Computed values

PBE+U predicts that pyrochlore V$_2$Lu$_2$O$_7$ has a cell parameter a of 9.980 angstrom. In experiments on it, a = 9.94 Å (powder XRD).
DFT (PBEsol) gives intermetallic TaNbRu$_2$ in P4mm, #99 (under 4 GPa pressure) a cell parameter a of 3.014 angstrom, a lattice constant c of 27.00 angstrom, a mass per unit volume of 12.89 g/cc, a nearest-neighbor distance averaged over all atoms of 2.677 angstrom, a minimum first-shell distance around Ta of 2.631 angstrom and a longest center-to-vertex distance in the Ta coordination polyhedron of 3.380 angstrom.